BaCa3Ir in P63/mmc, no. 194
functional: r2SCAN
nearest neighbours (Ca–Ir): 2.79 Å
nearest neighbours (Ba–Ca): 4.07 Å

BaCu2Sn in P63/mmc, no. 194
functional: r2SCAN
width of hyperbolic range: 0.00 eV
mean interband ε2 from 800 to 2500 nm: 19

PbMoBr6 in C2/m, no. 12
functional: r2SCAN+U+rVV10
field gradient Vzz (Pb): -10.9 ×10²¹ V/m²
field gradient's asymmetry (Pb): 0.12
field gradient Vzz (Mo): 2.59 ×10²¹ V/m²
field gradient's asymmetry (Mo): 0.26
quadrupole coupling size (Mo): 1.38 MHz
highest NQR line (Mo): 0.408 MHz

Pd2Zn in I4/mmm, no. 139
functional: r2SCAN
remark: metallic, and in good metals electrons carry most of the heat
bulk over shear modulus: 2.95
longitudinal sound speed: 4.73 km/s
transverse sound speed: 2.29 km/s
mean sound speed: 2.57 km/s
Debye temperature: 316 K
minimum lattice thermal conductivity: 0.88 W/(m K)

Li3ScNp2Se6 in C2/m, no. 12
functional: HSE06
calculated band gap: 1.21 eV

Ca2(BO3)Cl in P21/c, no. 14
functional: HSE06
calculated least direct gap: 6.47 eV
calculated band gap with spin-orbit coupling: 6.33 eV

Sc2MgBi in P4/mmm, no. 123
functional: r2SCAN
interband ε2 (0.5 eV): 2.3
interband ε2 (0.75 eV): 5.8
interband ε2 (1 eV): 18
interband ε2 (1.25 eV): 36
interband ε2 (1.5 eV): 36
interband ε2 (2 eV): 24

CsLiThF6 in P312, no. 149
functional: r2SCAN
electron mass (in the ab plane): 0.73 m_e
electron mass (along c): 0.71 m_e

RaWF6 in C2/m, no. 12
functional: r2SCAN+U
energy above hull: 0.0 meV/atom
density: 6.83 g/cm³

Na2Ca3HfO6 in C2/m, no. 12
functional: r2SCAN
electron mass (along [101]): 0.55 m_e
electron mass (along b): 0.67 m_e
electron mass (at 3° from [10−1]): 1.4 m_e

Cs2KNpF6 in R-3m, no. 166
functional: r2SCAN
volume: 22.8 Å³ per atom

InTaSe2 in P-6m2, no. 187
functional: r2SCAN
quadrupole coupling size (Ta): 824 MHz
highest NQR line (Ta): 177 MHz
field gradient Vzz (Se): 0.48 ×10²¹ V/m²
field gradient's asymmetry (Se): 0.00

PdPt8B5 in C2/m
functional: r2SCAN
mean Bader charge (Pd): 0.05 e
mean Bader charge (Pt): -0.28 e
mean Bader charge (B): 0.43 e

Mg3Ag3Ga8 in Immm, no. 71
functional: r2SCAN
unscreened plasma energy of free electrons: 5.10 eV
least unscreened plasma energy over polarisations: 4.40 eV
lowest plasmon: 13.28 eV
plasmonic quality −ε1/ε2 at 633 nm: 0.30
sunlight absorbed by an opaque piece: 30 %
daylight through a 10 nm film: 10 %

Fe6Sn23 in Fm-3m, no. 225
functional: r2SCAN
electrons per atom (filled shells, Fe 3d): 6.8
band centre from the Fermi level (filled shells, Fe 3d): -2.64 eV
electrons per atom (filled shells, Sn 5s): 1.6
band centre from the Fermi level (filled shells, Sn 5s): -6.86 eV
electrons per atom (filled shells, Sn 5p): 2.5
band centre from the Fermi level (filled shells, Sn 5p): -3.45 eV

PtCuZn in Imm2, no. 44
functional: r2SCAN
plasma frequency: 7.01 eV
rms Fermi velocity: 9.39 ×10⁵ m/s
resistivity times mean free path: 9.70 ×10⁻¹⁶ Ω m²
lowest plasma frequency: 6.15 eV
highest plasma frequency: 7.74 eV
resistivity times mean free path along best axis: 8.56 ×10⁻¹⁶ Ω m²

Tl2Ho2USe6 in C2/m, no. 12
functional: r2SCAN+rVV10
field gradient Vzz (Tl): -6.14 ×10²¹ V/m²
field gradient's asymmetry (Tl): 0.08

Rb4MnSbCl12 in P4/mmm, no. 123
functional: r2SCAN+U+rVV10
volume: 27.4 Å³ per atom

BaIn2O4 in P21/c
functional: r2SCAN
mean Bader charge (Ba): 1.57 e
mean Bader charge (In): 1.91 e
mean Bader charge (O): -1.35 e

Cs3H2I3 in P-1
functional: r2SCAN+rVV10
mean Bader basin volume (Cs): 40.8 Å³
mean Bader basin volume (H): 8.1 Å³
mean Bader basin volume (I): 58.2 Å³

ScIrAl in P-62m
functional: r2SCAN
wavelength (dip in reflectance): 510 nm
reflectance (dip in reflectance): 49 %

Gd3Co3Ga in Cmcm, no. 63
functional: r2SCAN
plasma frequency: 2.65 eV
rms Fermi velocity: 2.82 ×10⁵ m/s
resistivity times mean free path: 22.0 ×10⁻¹⁶ Ω m²
lowest plasma frequency: 2.25 eV
highest plasma frequency: 3.31 eV
resistivity times mean free path along best axis: 14.7 ×10⁻¹⁶ Ω m²

Sr2AgGe2Si in Fmmm
functional: r2SCAN
electrons per atom (filled shells, Si 3p): 3.4
band centre from the Fermi level (filled shells, Si 3p): -2.85 eV

Ba2AlRuO6 in R-3m
functional: r2SCAN
mean Bader charge (Ba): 1.61 e
mean Bader charge (Al): 2.58 e
mean Bader charge (Ru): 2.01 e
mean Bader charge (O): -1.30 e

Sr6CuAg3 in P21/m, no. 11
functional: r2SCAN
plasma frequency: 2.11 eV
rms Fermi velocity: 2.74 ×10⁵ m/s
resistivity times mean free path: 33.8 ×10⁻¹⁶ Ω m²
lowest plasma frequency: 2.00 eV
highest plasma frequency: 2.19 eV
resistivity times mean free path along best axis: 29.9 ×10⁻¹⁶ Ω m²

Sr4Mg3Al in P4/mmm
functional: r2SCAN
shear modulus: 14.8 GPa
Young's modulus: 36.6 GPa
Poisson ratio: 0.23
density: 2.65 g/cm³
hydrostatic bulk modulus: 22.9 GPa
universal anisotropy index: 2.0

KCO2N5 in P21/c, no. 14
functional: r2SCAN
formation energy: -0.13 eV per atom

Na2Sr7Al6F34 in C2/m, no. 12
functional: r2SCAN
shear modulus: 36.9 GPa
Young's modulus: 94.8 GPa
Poisson ratio: 0.29
density: 3.96 g/cm³
hydrostatic bulk modulus: 73.6 GPa
universal anisotropy index: 0.08

C18H10Cl2O2 in P-1, no. 2
functional: r2SCAN+rVV10
mean Bader basin volume (C): 9.8 Å³
mean Bader basin volume (H): 6.4 Å³
mean Bader basin volume (O): 16.5 Å³
mean Bader basin volume (Cl): 29.6 Å³

C6H5BKN3 in P-1, no. 2
functional: r2SCAN+rVV10
volume: 13.2 Å³ per atom
experiment: volume 13.75 Å³/atom (100 K, diffraction)

BaNb2F12 in P1, no. 1
functional: r2SCAN
calculated least direct gap: 5.46 eV

TiV2S4 in C2/m
functional: r2SCAN
elastic constant (C11): 142 GPa
elastic constant (C12): 45.1 GPa
elastic constant (C13): 61.2 GPa
elastic constant (C22): 144 GPa
elastic constant (C23): 68.2 GPa
elastic constant (C33): 153 GPa